Calculated properties

- beta-PtO₂ (Pnnm, orthorhombic): DFT-r2SCAN lattice constant a 4.512 Å, lattice constant b 4.547 Å, lattice constant c 3.157 Å, density 11.64 g/cm³, mean distance to the nearest neighbour 2.010 Å, shortest distance between two atoms 2.010 Å [measured: a = 4.484, b = 4.539, c = 3.136 Å (experimental value quoted from Range et al. 1987, on the paper's own axes); PtO2 (phase not stated): density 10200 kg/m³ (298 K)]
- Ta5Ru6Cu (Immm): rev-vdW-DF2 density of states within about 0.4 eV of the Fermi level 0.750 states/eV per atom
- Pb2AsI (R3m), neutral As interstitial, 28-atom cell: DFT-HSE06 density of states within about 0.4 eV of the Fermi level 0.109 states/eV per atom
- Pt3 V1 (Pm3̄m, cubic), Ir at the Pt position, 1 in 24: DFT-PBEsol substitution energy 0.11 eV
- H1 Ni2 (101̄1) surface (P3̄m1, trigonal), 9.6 Å film: DFT-r2SCAN net moment 0.31 μB per atom
- Nb2V2C3 (C2/m), (001) surface, 14.9 Å film: DFT-PBEsol surface energy 2.55 J/m²
- Nb3Mo5CN7 (Pm): r²SCAN+SOC density of states within about 0.4 eV of the Fermi level 0.288 states/eV per atom
- Ca1 Ga2 Ge1 Pd1 (I4mm, tetragonal): vdW-DF3-opt1 density of states within about 0.2 eV of the Fermi level 0.329 states/eV per atom
- Co2 Fe2 Ni2 Pd1 Pt1 (P2/m, monoclinic): BEEF-vdW density of states within about 0.4 eV of the Fermi level 0.904 states/eV per atom, spin polarisation near the Fermi level -64.28 %, largest spin moment on one atom 2.805 μB
- C2 Sb1 Sc3 (P6₃/mmc, hexagonal), W at the Sc position (3-fold site), 1 in 18: r²SCAN+D3(BJ)-ATM (remark: doubtful: the cells may differ in a second way, such as a distortion that only some of them made, so their differences needn't come from the stated change) density of states within about 0.4 eV of the Fermi level 0.319 states/eV per atom
- Ga7 N3 Sb4 (R3, rhombohedral): DFT-r2SCAN volume 19.6 Å³ per atom
- Mg2Zn2Al, (100) film, about 13 Å thick (on the ordered crystal's own axes): DFT-r2SCAN density of states within about 0.2 eV of the Fermi level 0.406 states/eV per atom
- C2 Hf4 N3 Nb1 (C2/m, monoclinic), neutral vacant N site (next to 6 Hf), 30-atom cell: DFT-r2SCAN density of states within about 0.4 eV of the Fermi level 0.279 states/eV per atom
- Ca1 I6 Th1 (C2/m, monoclinic), nanosheet, 2 layers: HSE06+D3(BJ) calculated smallest direct gap 3.714 eV
- LaPt4Ni (P6/mmm): DFT-PBEsol volume 17.4 Å³ per atom
- I3 Ru1 (P3̄1m, trigonal): r²SCAN-L density of states within about 0.2 eV of the Fermi level 0.956 states/eV per atom, spin polarisation near the Fermi level -61.82 %, largest spin moment on one atom 0.616 μB